Computed values

Crystal & Space group & Case & observed & Method & Remark & Result \\
\hline
ReO3-type WO$_{3}$ & - & -1% uniaxial strain parallel to [001] & unstrained WO3 (monoclinic): band gap = 2.6 eV (approximate value) & GLLB-SC & - & theoretical band gap E$_{g}$ 2.12 eV \\
NbMoS3Se & P3m1 & at 1.5 GPa & - & r²SCAN+D3(BJ) & - & density of states N(E) averaged over approximately E$_{F}$ ± 0.2 eV 0.436 states/eV per atom \\
GeSi$_{2}$ & Cm & at 2 GPa & - & PBE & doubtful & electron effective mass m* 0.29 m0 \\
W$_{2}$S$_{3}$Se & Pm & - & - & PBE+D3(BJ) & - & heat of formation -0.86 eV atom⁻¹ \\
Pt$_{7}$NiGe$_{3}$Si$_{5}$ & Pm & - & - & PBEsol & - & mean atomic volume 15.0 Å3/atom \\
MgZnO$_{2}$ & P3m1 & - & Mg0.5Zn0.5O (alloy): band gap = 4.5 eV (film, metastable solid solution) & HSE06@PBE & - & theoretical band gap E$_{g}$ 3.70 eV \\
white tin (Sn) & - & - & volume = 27.05 Å³/atom (diffraction) & PW91 & - & mean atomic volume 28.9 Å3/atom \\
TlGaBi2 & P3m1 & - & - & SCAN & - & density of states N(E) averaged over approximately E$_{F}$ ± 0.2 eV 0.202 states/eV per atom \\
Lu2Si2O7 & C2/m & +2% biaxial strain in the (001) plane & - & optB88-vdW & - & electron effective mass m* 0.49 m0 \\
MnFe$_{2}$Pd$_{2}$Ni$_{7}$ & Pmm2 & - & - & PBE & - & magnetization M 1.22 μ_B/atom \\
MnAl2O4 spinel & Fd-3m & - & - & PET-OMat-S (machine-learned potential) & - & mean atomic volume 10.2 Å3/atom \\
B1 KF & - & - & Poisson's ratio = 0.275 (rock salt, 295 K, Hill average of single-crystal constants, ultrasonic pulse), longitudinal speed of sound = 4.64 km/s (298 K), transverse speed of sound = 2.59 km/s (at 298 K), Debye temperature = 336 K (from elastic constants at 4.2 K) & PBE & - & Hill-averaged Poisson ratio 0.256; polycrystalline P-wave velocity 4.634 km s⁻¹; polycrystalline transverse sound velocity 2.655 km s⁻¹; elastic-constant Debye temperature T$_{D}$ 324.0 K \\